DFT results

PBE predicts that Ba2FeNbO6 (BFN) (Amm2) ((001) biaxial strain, ε = -1%) has a maximum distance from Fe to its first-shell neighbors of 2.228 angstrom and a strain along the (001) plane normal of 0.410 %.

rigid-ion Morse (force field) gives ordered Sr0.5Ca0.5TiO3 (I-42m) ((001) biaxial strain, ε = -3%) a strain energy of 17.96 meV per atom and a direction-averaged in-plane stress σ_ip (positive for tension) of -8.504 GPa.

LAK gives ordered CdS0.25Se0.5Te0.25 (Pm) a computed direct band gap of 1.192 eV.

PBE predicts that Ho2Fe7Ag4In12 (Cmmm) has a volume per atom of 20.7 Å³/atom.

PBE+D3(BJ) gives ZrVS4 (P-3m1) (remark: doubtful) an electronic DOS in a window of about ±0.2 eV centered on the Fermi energy of 0.284 states/eV per atom and a spin polarisation of the electronic states near the Fermi level of 78.61 %.

PET-MAD-S 1.6 (machine-learned potential) gives ordered Ga0.5Al0.5P0.5Sb0.5 (Pmm2) a Hill shear modulus of 35.64 GPa and an E_Hill of 89.85 GPa.

r2SCAN predicts that ordered Hf0.5Ti0.5GeSi (C2) (-0.8% [001] uniaxial strain) has a volume per atom of 15.8 Å³/atom.

Experiment gives OsSi (P213) a volume of 13.22 Å³/atom (diffraction). r2SCAN gives FeSi-type osmium monosilicide (P213) a volume per atom of 13.5 Å³/atom.

PET-OMAD-S (machine-learned potential) gives ordered Sn1.5Ge0.5C (P3m1) a lowest zone-center optical phonon frequency (negative if imaginary) of 53.07 cm^-1.

LDA gives NaCuS (P4/nmm) (+3% (001) biaxial strain, out-of-plane dimension fixed) a strain energy of 11.17 meV per atom and a direction-averaged in-plane stress σ_ip (positive for tension) of 3.724 GPa.

PET-OMat-S (machine-learned potential) predicts that TiTaC2 (R-3m) has a volume per atom of 10.7 Å³/atom.

PBEsol gives cubic ScLaO3 a Voigt-Reuss-Hill Poisson ratio ν_VRH of 0.263, a speed of sound (longitudinal, polycrystalline) of 7.137 km s⁻¹, a speed of sound (shear waves, polycrystal) of 4.045 km s⁻¹ and a θ_D from elastic constants of 568.4 K.